Simulation summary

A neutral O vacancy (next to 1 Ca, 1 Mg and 2 Sc) in CaMgSc4O8 (space group R3m) (28-atom cell, from the pure elements) was studied in r²SCAN, where its ΔEf equals 7.0 eV.
As measured, GeS (Pnma) has an electron affinity of 4.11 eV (photoemission ionisation energy minus band gap). Within LDA, a (112̄0)-oriented GeS surface (space group R3m, no. 160) (film 5.6 angstroms in thickness) is found to have a conduction band minimum below the vacuum level of 4.2 eV.
Within AM05, the neutral point defect Rh_{Sb} in SnNiRhLaSb (space group P4/nmm, no. 129) (30-site supercell) is found to have an average DOS within approximately ±0.4 eV of the Fermi level of 0.675 states/eV per atom.
A 2D sheet of ordered AgBr₀.₅Cl₁.₅ (space group Pm, no. 6) (number of layers: 1) was studied in PET-OMat-S (machine-learned potential) (remark: doubtful: it includes the strain energy of another functional's geometry), where its formation energy from the elements equals -0.5 eV per atom.
VAsTe (space group Immm) was studied in PBEsol+DMFT, where its largest lasting magnetic moment of any d shell in the paramagnetic regime equals 0.860 Bohr magnetons, its max. d-shell μ_inst equals 2.054 Bohr magnetons and its QP mass enhancement equals 1.907.
The point defect S_{Se} in Bi₃SbSeTe₅ (space group R3m, no. 160) (1 out of 4) was studied in r²SCAN+D3(BJ), where its substitutional energy equals 0.0 eV.
LaYFe2CGe2 (space group Cm) was studied in PBEsol+DMFT, where its largest lasting magnetic moment of any d shell in the paramagnetic regime equals 0.230 Bohr magnetons and its max. d-shell μ_inst equals 1.764 Bohr magnetons.
Within MACE-MPA-0 (machine-learned potential), the point defect Mg_{Mo} (15-fold site) in Mo₅Si₃ (space group C2/c, no. 15) (1 out of 20) is found to have a substitutional energy of 0.9 eV.
Within HISS, a (112̄0)-oriented In₅NP₄ surface (space group R3m, no. 160) (film 8.1 angstroms in thickness) is found to have a theoretical smallest valence-to-conduction band gap at the same k-point of 1.856 eV.
Within GGA-PBEsol, a (110)-oriented Al₅Ni₂RuTi₂ surface (space group P4/mmm, no. 123) (film 8.2 angstroms in thickness) is found to have an E_vac − EF of 4.5 eV.
The neutral point defect As_{P} in Al₃InPAs₃ (space group Pmm2, no. 25) (32-atom supercell, referenced to the pure elements) was studied in PET-MAD-S 1.6+D3(BJ) (machine-learned potential), where its ΔEf equals 0.2 eV.
Within DD-RSH-CAM, the point defect Al_{Ge} in double perovskite La₂MgGeO₆ (1 out of 4) is found to have a theoretical E_LUMO − E_HOMO of 0.000 eV, a net spin magnetic moment per cell of 1 Bohr magnetons and a maximum site-projected spin moment of 0.103 Bohr magnetons.
Within r²SCAN, Hf₂S₃ (space group C2/m, no. 12) is found to have an average DOS within approximately ±0.2 eV of the Fermi level of 0.400 states/eV per atom.
Within HSE, K substituting for Cs (14-fold site) in Cs5CuAs2 (space group R-3m) (1 in 20) (remark: doubtful) is found to have a theoretical largest energy gap near the Fermi level of 1.200 eV and a theoretical E_LUMO − E_HOMO of 1.200 eV.
a (112̄0)-oriented AuMgBa₂ surface (space group R3m, no. 160) (film 4.7 angstroms in thickness) was studied in r²SCAN (remark: doubtful), where its average DOS within approximately ±0.2 eV of the Fermi level equals 0.857 states/eV per atom.
Within HSEsol, a (100)-oriented In₂AuBaGe surface (space group I4mm, no. 107) (film 9.3 angstroms in thickness) is found to have an average DOS within approximately ±0.2 eV of the Fermi level of 0.568 states/eV per atom.
Bi₂Cs₄O₅ (space group Cm, no. 8) was studied in SCAN+rVV10 (remark: doubtful), where its hole effective mass (harmonic mean over directions) equals 3.910 m0.
Within GGA-PBEsol, the point defect As_{O} (2-fold site) in α-V₂O₅ (1 out of 20) is found to have a net spin magnetic moment per cell of 5 Bohr magnetons and a maximum site-projected spin moment of 0.991 Bohr magnetons.
The neutral point defect Va_{Co} in CoFe₇ (space group I4/mmm, no. 139) (32-atom cell, Co-rich growth conditions) was studied in SevenNet-0 (machine-learned potential), where its ΔEf equals 1.5 eV.
a (100)-oriented Ir₈Mg surface (space group I4/mmm, no. 139) (film 8.2 angstroms in thickness) was studied in HSEsol, where its theoretical E_gap equals 0.0 eV.
NiCoTi₂Si₂ (space group Pmc2₁, no. 26) was studied in r²SCAN, where its average DOS within approximately ±0.4 eV of the Fermi level equals 0.671 states/eV per atom.
Co2AlSiGe2 (space group P-4m2) was studied in HSE (remark: doubtful: it includes the strain energy of another functional's geometry), where its ΔH_mix relative to CoSiGe (P4/nmm) and CoAlGe (P4/nmm) equals -18.78 meV atom⁻¹.
PbSO (space group P2₁3, no. 198) was studied in OFR2 (remark: doubtful: it includes the strain energy of another functional's geometry), where its ΔH_mix relative to PbO₂ (Pa3̄) and PbS₂ (Pa3̄) equals 233.9 meV atom⁻¹.
A sheet of ZrVS2Se2 (space group P2/m) (2 layers) was studied in rev-vdW-DF2, where its net magnetization equals 0.2 μ_B/atom.
a (101̄0)-oriented Zn₂Sc₂O₅ surface (space group P3̄m1, no. 164) (film 8.3 angstroms in thickness) was studied in GGA-PBEsol, where its VBM depth below vacuum equals 5.9 eV.
The (010) surface of BeHgZnTe3 (space group Imm2) (4.3 Å film) was studied in MS1, where its theoretical E_gap equals 1.7 eV.
Within HSE, the point defect Mn_{Ru} (14-fold site) in Ru₆GeSi₅ (space group Pmmm, no. 47) (1 out of 12) is found to have an average DOS within approximately ±0.4 eV of the Fermi level of 0.134 states/eV per atom.
a (100)-oriented Zn₂MgTe₃ surface (space group I4̄m2, no. 119) (film 10.9 angstroms in thickness) was studied in HISS, where its conduction band minimum below the vacuum level equals 3.1 eV.
Within N12, the (100) surface of Pt7Sn3 (space group C2/m) (22.8 Å film) (remark: doubtful: it includes the strain energy of another functional's geometry) is found to have a surface formation energy of 1.1 J/m².
Within GGA-PBEsol, Ge substituting for Si (4-fold site) in La2Pt4InSi3 (space group C222) (1 in 9) is found to have an average DOS within approximately ±0.4 eV of the Fermi level of 0.523 states/eV per atom.
Within GGA-PBEsol, TiV₂O₅ (space group Cmcm, no. 63) is found to have an aggregate compressional wave velocity VP of 7.235 km/s, a S-wave velocity of the polycrystalline material of 3.226 km/s and a θD from the mean sound velocity of 487.2 K.
Within r²SCAN, the point defect Ag_{Rh} in AuRh₂La₅ (space group Fmmm, no. 69) (1 out of 8) is found to have a substitutional energy of 1.4 eV.